Simulation summary

Q: What does HSE give for a neutral P-on-As antisite in In3PAsSb (P-4m2) (24-atom cell)?
A: The theoretical largest eigenvalue gap in the neighborhood of the Fermi level is 0.350 eV and the theoretical energy gap between occupied and unoccupied states is 0.350 eV.

Q: What does HSE06+D3(BJ) give for Ti substituting for Zr in ZrRuI6 (P31m) (1 in 6)?
A: The substitutional energy is 1.13 eV.

Task: estimate the r²SCAN result for IrTaO4 (C2/m).
Answer: electron effective mass 0.63 mₑ

Task: estimate the optPBE-vdW result for a neutral nickel vacancy defect in Al5Ni2CoRu2 (P4/mmm) (periodic cell with 40 atoms).
Answer: density of states within about 0.4 eV of the Fermi energy 0.510 states/eV per atom, spin polarization P close to the Fermi level 3.58 % and largest local magnetic moment (spin contribution) 0.467 Bohr magnetons

Q: What does MACE-MPA-0 (machine-learned potential) give for Bi substituting for Te (site 1 of 6) in HgZn2Te3 (Cm) (1 in 18)?
A: The substitutional energy is 1.27 eV.

Q: What does r²SCAN+D3(BJ)-ATM+SOC give for Sb substituting for S (site 1 of 2) in 4Hb-TaS2 (P63/mmc) (1 in 24)?
A: The substitutional energy is 2.38 eV.

Task: estimate the sX-LDA result for a zirconium-on-lanthanum substitution in Al4ScLa (F-43m) (25% Zr-doped).
Answer: density of states within about 0.4 eV of the Fermi energy 0.504 states/eV per atom

Q: What does PBEsol+DMFT give for the (0001) surface of TaW2Mo2 (R-3m) (9.1 Å film)?
A: The theoretical energy band gap is 0.00 eV.

Q: What does r²SCAN give for a neutral Cd-on-Hg antisite (next to 4 S) in Cd5Hg2S6Se (Imm2) (28-atom cell, from the pure elements)?
A: The defect formation energy is -1.19 eV.

Q: What does GGA-PBEsol give for Ga2Cu2Ag (P4/mbm)?
A: The density of states within about 0.4 eV of the Fermi energy is 0.210 states/eV per atom.

Task: estimate the N12-SX result for InAu3Sb2 (I4/mmm).
Answer: theoretical energy band gap 0.00 eV

Q: What does DFT-LDA give for Sn2AuCo3 (P-3m1) (remark: doubtful: it includes the strain energy of another functional's geometry)?
A: The heat of formation is 0.09 eV/atom.

Q: What does PET-MAD-S 1.6 (machine-learned potential) give for a neutral Pt vacancy in CaPt3Al2 (P6/mmm) (36-atom cell, from the pure elements)?
A: The defect formation energy is 2.50 eV.

Task: estimate the r²SCAN result for Cr substituting for Ge in GeCu2O4 (C2/c) (1 in 4).
Answer: theoretical largest eigenvalue gap in the neighborhood of the Fermi level 0.435 eV and theoretical energy gap between occupied and unoccupied states 0.301 eV

Task: estimate the HSE result for a (010) film of WIrCo2 (about 9 Å thick ({10-10} on the underlying hexagonal axes)).
Answer: density of states within about 0.2 eV of the Fermi energy 0.400 states/eV per atom, spin polarization P close to the Fermi level -12.74 % and largest local magnetic moment (spin contribution) 1.811 Bohr magnetons

Task: estimate the PET-OMat-S (machine-learned potential) result for MnPd2Sn (Fm-3m).
Answer: average volume per atom 16.6 A^3/atom
Measurements on it find a volume of 16.25 Å³/atom (diffraction).